DFT results

Calculations on W₄Ti₂C₃Si₃ (space group P3m1, No. 156) with HSE06 yield a density of states within about 0.4 eV of the Fermi level of 0.366 states/eV per atom.
Calculations on B₄P₂AsSb (space group P4̄m2, No. 115) with LDA yield a calculated smallest direct gap of 0.742 eV.
Calculations on ZrTeS4 (space group P2/m) with PET-OMat-S+D3(BJ) (machine-learned potential) yield a formation energy of -0.85 eV/atom.
With PBEsol, we obtain for Cs₂LiOCl (space group P4/mmm, No. 123) a mean electronic relative permittivity of 3.204, a long-wavelength refractive index (mean over directions) of 1.790 and a birefringence (extraordinary less ordinary index) of -0.107.
Calculations on Zr₂PdSb₃ (space group P4̄m2, No. 115) (+3% equibiaxial strain in (001), other strain components zero) with PBEsol yield a density of states within about 0.2 eV of the Fermi level of 0.568 states/eV per atom, an energy relative to the unstrained cell of 28.50 meV/atom and a mean in-plane stress, positive in tension of 6.537 GPa.
With r2SCAN, we obtain for RbO3 (space group P21) a volume of 16.9 Å³/atom.
Calculations on CuGa₇ (space group Fm3̄m, No. 225) (same cell size and shape as AgGa₇) with HSE12 yield a calculated band gap of 0.00 eV.
Calculations on RhAl₃ (space group C2/c, No. 15) with PBEsol yield an elastic Debye temperature of 394.0 K.
Calculations on CaY₃Pt₄Cd₂ (space group C2, No. 5) with r2SCAN yield a lowest optical phonon at the zone centre (negative if imaginary) of 48.99 cm⁻¹.
Calculations on Sc₃In₂Al₂N₇ (space group R3̄m, No. 166) with PET-OMat-S (machine-learned potential) yield a shear modulus (Hill average) of 125.6 GPa, a Young's modulus (Hill average) of 309.3 GPa, an elastic constant C11 of 375.3 GPa, an elastic constant C12 of 121.0 GPa, an elastic constant C13 of 77.47 GPa and an elastic constant C33 of 423.3 GPa.
Calculations on Ba₂Nb₂O₇ (space group C2/m, No. 12) (uniaxial [010] strain of +1.5%) with mBEEF yield a volume of 20.6 Å³/atom.
Calculations on Ti2HfC3 (space group Immm) with r2SCAN yield a formation energy of -1.03 eV/atom.
Calculations on Ca₄Co₄BCSi₂ (space group C2/m, No. 12) with LDA (remark: doubtful: it includes the strain energy of another functional's geometry) yield a formation energy of -0.35 eV/atom.
With LDA, we obtain for MoCrN (space group P4/nmm, No. 129) a density of states within about 0.2 eV of the Fermi level of 0.544 states/eV per atom.
Measurements on BCl3 (P63/m) find a volume of 26.21 Å³/atom (diffraction). With rVV10, we obtain for boron(III) chloride (BCl₃) (space group P6₃/m, No. 176) a volume of 24.6 Å³/atom.
Calculations on Au₃CuAg₂ (space group C2/m, No. 12) (uniaxial [010] strain of +3%, laterally clamped) with HSE12s+SOC yield a density of states within about 0.2 eV of the Fermi level of 0.223 states/eV per atom, an energy relative to the unstrained cell of 6.762 meV/atom and a uniaxial stress, positive in tension of 3.775 GPa.
With PET-MAD-S 1.6 (machine-learned potential), we obtain for ordered In₀.₅GaAl₀.₅NAs (space group Pm, No. 6) a shear modulus (Hill average) of 43.19 GPa, a Young's modulus (Hill average) of 113.0 GPa, a Poisson's ratio (Hill average) of 0.308, a Vickers hardness (empirical estimate) of 6.521 GPa, a longitudinal speed of sound in a polycrystal of 5.330 km/s and a transverse speed of sound in a polycrystal of 2.806 km/s.
Calculations on NaMgSb (space group P4/nmm, No. 129) with PBEsol yield a formation energy of -0.51 eV/atom.
Calculations on KLuSe₂ (space group P3̄m1, No. 164) ((101̄0) plane strained biaxially by -1%) with r2SCAN (remark: without LO-TO splitting) yield a highest zone-center phonon of 186 cm-1.
In the lab, MgF2 (P42/mnm) shows a highest zone-centre phonon of 511.2 cm⁻¹ (rutile, single crystal, 300 K, Raman spectroscopy). Calculations on rutile MgF2 (space group P42/mnm) with PBEsol (remark: without LO-TO splitting) yield a highest zone-center phonon of 507 cm-1.
With vdW-DF-cx, we obtain for HfSc₃Pd₂Au₆ (space group I4mm, No. 107) a density of states within about 0.4 eV of the Fermi level of 0.400 states/eV per atom.
Calculations on ordered Mg₀.₅Cd₀.₅S₀.₅Se₀.₅ (space group Pmc2₁, No. 26) with SCAN+rVV10 yield a formation energy of -1.14 eV/atom.
With r2SCAN+rVV10, we obtain for VSSe (space group P6₃mc, No. 186) a calculated band gap of 0.00 eV.
Calculations on CdSnSe₂ (space group P4/mmm, No. 123) with PBEsol+D3(BJ) yield a density of states within about 0.2 eV of the Fermi level of 0.201 states/eV per atom.
Calculations on CaSn2 (space group P-3m1) (+4.5% uniaxial strain along [11-20], other dimensions held) with HSE06 yield a uniaxial stress, positive in tension of 2.983 GPa.
Calculations on ordered AlP₀.₄As₀.₂Sb₀.₄ (space group R3m, No. 160) (same cell size and shape as Ga₅P₂AsSb₂) with r2SCAN+D4 yield a calculated band gap of 0.57 eV.
With r2SCAN+SOC, we obtain for HfAu₂ (space group P6/mmm, No. 191) (same cell size and shape as HfCu₂) a density of states within about 0.2 eV of the Fermi level of 0.444 states/eV per atom and a mean Fermi velocity of 6.031 10⁵ m/s.
Calculations on TaNi6Zn (space group P-6m2) with HISS yield a calculated band gap of 0.00 eV.
Calculations on SrTiIr (space group P4/nmm, No. 129) with SCAN yield a formation energy of -0.65 eV/atom.
With PET-OMat-S+D3(BJ) (machine-learned potential), we obtain for SbNS2F6 (space group C2/m) a volume of 16.8 Å³/atom.
With GW (G0W0@PBE), we obtain for Rb₂HgSe₂ (space group I4/mmm, No. 139) a calculated band gap of 3.35 eV.
With r2SCAN, we obtain for Mg₂CdSe₃ (space group Cmc2₁, No. 36) a highest zone-centre vibration of the computed cell of 288.4 cm⁻¹.